DFT results

1. GeBi4Te7 [P-3m1], -3% biaxial strain in the (0001) plane: optB86b-vdW theoretical band gap 0.64 eV; vs experimental value: unstrained GeBi4Te7 (P-3m1): band gap = 0.21 eV (powder, temperature dependence of resistivity in the intrinsic region)
2. ordered In₀.₂Ga₀.₈As [R3m, No. 160]: HISS theoretical band gap 1.16 eV; vs experimental value: In0.2Ga0.8As (alloy, F-43m): band gap = 1.13 eV (film, 300 K, direct; epitaxial single crystal on (100) GaAs, n = 1e17-1e18 cm-3, electroreflectance)
3. Na₂AgTlBr₆ [R3, No. 146]: HISS theoretical band gap 2.07 eV
4. Sn₃PbSi₂ [Imm2, No. 44], (100) in-plane biaxial strain of +3.6%, no out-of-plane cell relaxation: DFT-HSE06 theoretical band gap 0.00 eV
5. CaLaCd₂ [Fm3̄m, No. 225], lattice fixed to that of CaLaRh₂: DFT-HSE06 theoretical band gap 0.00 eV
6. AuGa2AlAs4 [I-42m]: DFT-HSE06 theoretical band gap 0.00 eV
7. La₂GaSi₂ [Immm, No. 71]: DFT-PBEsol theoretical band gap 0.00 eV
8. Sr₂Zn₂Sb₂O [P6₃/mmc, No. 194]: AM05 theoretical band gap 0.72 eV
9. NaLi₂InP₂ [P3̄m1, No. 164]: DD-RSH-CAM theoretical band gap 1.08 eV
10. CsCl-type ScCo: HISS theoretical band gap 0.00 eV; vs experimental value: band gap = 0 eV (CsCl type, a metal, no gap)
11. CaLaAgSe₃ [P2₁/m, No. 11], lattice fixed to that of CaLaAgTe₃: DFT-HSE06 theoretical band gap 2.12 eV
12. MoSiGe [P3₂12, No. 153], at 9 GPa: DFT-r2SCAN (remark: doubtful: the gap is so narrow that the bands may be crossed or inverted) theoretical band gap 0.11 eV